Na2MnCrF7 (P3121): calculated and measured properties

### Volume
| source | value | notes |
|---|---|---|
| r2SCAN+U | 12.98 Å³/atom | calculated |
| lab | 13.13 Å³/atom | diffraction |